Computed values

ordered CdS₀.₅Se₀.₅ in R3m, #160, neutral selenium on the sulfur site (Se_S), 28-atom cell, from the pure elements by PET-OMAD-S (machine-learned potential) → defect formation energy 0.11 eV
rock-salt hafnium nitride by PBE → bulk modulus 273 GPa; vs experiment: bulk modulus 306 GPa (rock salt)
Cd2HgS2Se in Cm, (010) surface, 8.3 Å film by r2SCAN → surface energy 0.34 J/m2
layered hexagonal aluminum nitride in P6₃/mmc, #194, (101̄0) face, 14.3 Å film by revPBE+D3 → calculated smallest direct gap 1.843 eV; vs experiment: AlN (F-43m): smallest direct gap 5.93 eV (film, spectroscopic ellipsometry)
NiCoFe₂B₂ in Cm, #8 by PET-OMat-S (machine-learned potential) → energy of formation -0.26 eV/atom
β-silicon nitride in P6₃/m, #176, (0001) face, 5.8 Å film by PBEsol → electron affinity 3.89 eV; vs experiment: Si3N4 (amorphous): electron affinity 2 eV
IrSbTe in Pca2₁, #29, (100) face, 12.8 Å film by HSE06@PBE → calculated band gap 0.62 eV
spinel Co₂ZnS₄, neutral zinc vacancy (V_Zn), 28-atom cell, from the pure elements by PBEsol (remark: doubtful: it includes the strain energy of another functional's geometry) → defect formation energy 2.20 eV
HfTaC2 in R-3m, (11-20) surface, 9.6 Å film by PBE (remark: doubtful: it includes the strain energy of another functional's geometry) → surface energy 3.59 J/m2
SnTaSe₄ in P2/m, #10 by rev-vdW-DF2 → density of states within about 0.2 eV of the Fermi level 0.428 states/eV per atom
dinickel boride (Ni₂B) in I4/mcm, #140, (101) face, 8.1 Å film by PBE → surface energy 2.25 J/m2
Ge3Si3N8 in Pm, O substituting for N (site 7 of 8), 1 in 16 by PBE+D3(BJ) (remark: doubtful: it includes the strain energy of another functional's geometry) → substitution energy 0.54 eV
diaspore-type HGaO₂, lead incorporated on the gallium sublattice (Pb_Ga), 25% Pb by optB86b-vdW → calculated widest gap near the Fermi level 1.896 eV, calculated gap between filled and empty levels 0.000 eV; vs experiment: HGaO2 (α, orthorhombic, Pnma): optical gap 5.27 eV (direct allowed, sol-gel film on quartz annealed at 300 C, UV-VIS absorption)
C40 tantalum digermanide, (0001) face, 6.7 Å film by PET-MAD-S 1.6 (machine-learned potential) → surface energy 1.66 J/m2
4H-Ge in P63/mmc, (0001) surface, 6.6 Å film, hydrogen-capped by LDA → ionization energy 4.74 eV
GaAl₅Tl₆S₃Se₉ in P31m, #157 by PBE+D3(BJ) → energy of formation -0.37 eV/atom